First-principles data

formula, space group, case, functional, volume [Å³ per atom], measured
FePt5Zn4, P4/mmm, -, MACE-MPA-0 (machine-learned potential), 14.5, -
trigonal Sn2BaTe3, P-3m1, uniaxially strained by +1.2% along [0001], GGA-PBEsol, 34.7, -
Si2CN4, Aea2, +0.5% uniaxial strain along [010], SevenNet-l3i5 (machine-learned potential), 13.4, -
trigonal barium nickel niobate (Ba3NiNb2O9), P-3m1, uniaxially strained by -1.5% along [11-20], r²SCAN, 13.4, -
rhombohedral AlIn6Sb3As4, R3m, -, GGA-PBEsol, 24.1, -
face-centered cubic palladium, -, (111) plane strained biaxially by -0.75%, AM05, 14.4, unstrained Pd (Fm-3m): volume 14.71 Å³/atom (diffraction)
Pb2Cd2SnSe5, R3m, R3m order with 12% unlike pairs, PET-OMat-S (machine-learned potential), 27.0, -
tetragonal NbZr2HfO8, I4/mmm, -, r²SCAN, 10.7, -
GeS2, I-42d, -, HSE, 24.7, volume 22.88 Å³/atom (diffraction)
trigonal In3NP2, P3m1, -, SevenNet-l3i5 (machine-learned potential), 22.3, -
Al5InNP3As2, Pm, -, SOGGA11, 20.0, -
hexagonal Sn2MnZr6, P-62m, at 4 gigapascals, HSE, 20.7, -